Simulation summary

WO2F in Imma
functional: r²SCAN+rVV10
total magnetic moment per atom: 0.00 μB/atom

Li15Cu8Sn6 in R-3m
functional: r2SCAN
formation energy: -0.26 eV/atom

CsCuZrSe3 in Cmcm
functional: r²SCAN, of the electrons alone, at long wavelengths
n_max − n_min: 1.032
index of refraction (n): 2.912

rock-salt SnTe in Fm-3m
functional: r²SCAN+rVV10
density: 6.45 g/cm3
decomposition energy (negative if stable): -39 meV/atom
cohesive energy (E_coh): 3.27 eV/atom
D(E_F): 0.00 per eV per atom
measured: density 6.445 g/cm³ (β, cubic), cohesive energy 568 kJ/mol (heats of formation)

CsNO3 in Pmmn
functional: r²SCAN+rVV10
density: 3.87 g/cm3
cohesive energy (E_coh): 3.96 eV/atom
measured: CsNO3 (P31): density 3.66 g/cm³ (298 K)

ZrBrCl2 in Cmcm
functional: rev-vdW-DF2
density: 3.61 g/cm3
decomposition energy (negative if stable): 10 meV/atom
D(E_F): 0.31 per eV per atom

LiC2O2 in I4/m
functional: r2SCAN
total magnetic moment per atom: 0.00 μB/atom

Mn2FeMoO6 in P1
functional: r²SCAN+U
density: 5.29 g/cm3
decomposition energy (negative if stable): 90 meV/atom

MoZnAl2 in I4/mmm
functional: r2SCAN
density: 6.16 g/cm3
cohesive energy (E_coh): 3.82 eV/atom
D(E_F): 0.325 per eV per atom

PtInGa in F-43m
functional: r2SCAN
integrated solar absorptance A_sol of an optically flat surface: 24 %
localized surface plasmon resonance quality factor −ε_1/ε_2 at 633 nm: 2.15
633 nm reflectivity: 80 %
visible light transmittance of a film 10 nm thick: 51 %
reflectance contrast between polarisations at 633 nm: 0 points
intermediate principal plasma energy normalized to the largest: 1

InS in R-3m
functional: r2SCAN
volume per atom: 23.8 Å³ per atom
measured: InS (Pnnm): volume 23.29 Å³/atom (diffraction)

SrSnP in P4/nmm
functional: PBEsol
ρ(300 K): 35.3 micro-ohm cm

Hg3Ga2Te5Br2 in C2
functional: r²SCAN+rVV10
formation energy: -0.40 eV/atom

Cs3Ag3As2 in R-3m, temperature: 600, doping: 19
functional: a constant relaxation time in PBEsol
thermoelectric power from the band structure alone for 10¹⁹ electrons/cm³ at 600 K: -381 μV K⁻¹
thermoelectric power from the band structure alone for 10¹⁹ holes/cm³ at 600 K: 523 μV K⁻¹

Hg2AuSbF6 in R-3
functional: r²SCAN+rVV10
calculated E_gap: 0.00 eV

KAlSiTe4 in P4/nbm
functional: DD-r²SCANH with spin-orbit coupling
DD-r2SCANH minimum direct gap minus fundamental gap: 0.00 eV